Computed values

ZrMoN₂ (space group R-3m, no. 166) by PET-MAD-S 1.6 (machine-learned potential) => elastic constant C44 172.1 GPa, Poisson's ratio (Hill average) 0.359, longitudinal speed of sound in a polycrystal 6.589 km/s, transverse speed of sound in a polycrystal 3.088 km/s, elastic Debye temperature 464.6 K
HfMo₃N₄ (space group P4/mmm, no. 123) by rSCAN => density of states within about 0.2 eV of the Fermi level 0.631 states/eV per atom
wurtzite AlSb (space group P63mc) by GGA-PBE (remark: without LO-TO splitting) => highest zone-center phonon frequency 312 cm⁻¹ [observed: AlSb (F-43m): highest zone-centre phonon 319 cm⁻¹ (infrared reststrahlen reflectivity)]
BaTe₃ (space group P-42₁m, no. 113) by r²SCAN => theoretical band gap 0.89 eV
VAl₃O₆ (space group R3, no. 146), -1% (0001) biaxial strain by GGA-PBE => volume 9.0 Å³ per atom
Pd3Au3In2 (space group R-3m) by MACE-MPA-0 (machine-learned potential) (remark: without LO-TO splitting) => highest zone-center phonon frequency 154 cm⁻¹
Y₃InGa₂N₆ (space group P3m1, no. 156) by GGA-PBEsol => hole mass (harmonic mean over directions) 0.655 m_e
LiPdGa₂ (space group Fm-3m, no. 225) by LDA => density of states within about 0.4 eV of the Fermi level 0.252 states/eV per atom
GaB₇N₈ (space group Imm2, no. 44), external pressure of 0.5 GPa by GFN1-xTB (tight binding) => mean electron effective mass 0.88 electron masses
L21 Ni₂MnSn, -0.8% (111) biaxial strain by GGA-PBEsol => density of states within about 0.2 eV of the Fermi level 0.656 states/eV per atom, mean Fermi velocity 4.337 10⁵ m/s, spin polarisation near the Fermi level -28.54 %, largest spin moment on one atom 3.334 μB, energy relative to the unstrained cell 1.815 meV/atom, mean in-plane stress, positive in tension -2.602 GPa
Mg3CdZn2O6 (space group P3m1), -2% biaxial strain in the (0001) plane by GGA-PBE => energy relative to the unstrained cell 6.009 meV/atom, mean in-plane stress, positive in tension -3.725 GPa
Co (space group Fd-3m, no. 227) by LDA => lattice constant a 6.314 Å, density 9.329 g/cm³, mean distance to the nearest neighbour 2.361 Å [observed: Co (P63/mmc): density 8.71 g/cm³ (printed as specific gravity)]